## SrAg$_2$Au$_2$ (I4/mmm, tetragonal)
WC results
density of electronic states g(E) within roughly 0.2 eV on either side of the Fermi level: 0.388 states/eV per atom

## SrSc$_2$HfO$_6$ (P-3m1, trigonal)
DFT (LDA) results
m$_e$*: 1.03 mₑ

## AuGa$_7$ (Fm-3m, cubic)
DFT (LDA) results
enthalpy of formation: -0.02 eV per atom

## Na2Li2Ca4SbAsP2 (Pm)
HSEsol results
computed E$_{gap}$: 1.93 eV

## Ti4N5 (I4/m)
DFT (LDA) results
enthalpy of formation: -1.99 eV per atom

## CaMg$_2$Te$_3$ (Immm, orthorhombic)
hybrid DFT (HSE06) results
computed E$_{gap}$: 1.66 eV

## TaHfMoRh (P4mm, tetragonal)
hybrid DFT (HSE06) results
computed E$_{gap}$: 0.00 eV

## InSbS4 (P2/m)
r2SCAN+D3(BJ) results
harmonic average of the effective mass of holes over crystal directions: 0.772 mₑ

## WV$_2$Cr (P4mm, tetragonal)
MACE-MPA-0 (machine-learned potential) results
V/N: 13.7 Å³/atom

## Hf2Si (I4/mcm), -1.2% biaxial strain in the (001) plane
HSEsol results
density of electronic states g(E) within roughly 0.2 eV on either side of the Fermi level: 0.333 states/eV per atom
ΔE vs. the undeformed cell: 5.133 meV/atom
mean in-plane stress σ$_∥$ (positive = tensile): -3.809 GPa

## TiAl3-type TaNi$_3$, -2.4% biaxial strain parallel to (100)
DFT (r2SCAN) results
V/N: 11.8 Å³/atom
expt.: unstrained TaNi3 (I4/mmm): volume = 12.26 Å³/atom (diffraction)

## LaScP$_2$ (P4/mmm, tetragonal)
DFT-PBEsol results
min. optical phonon freq. at Γ (imag. as negative): 53.62 cm^-1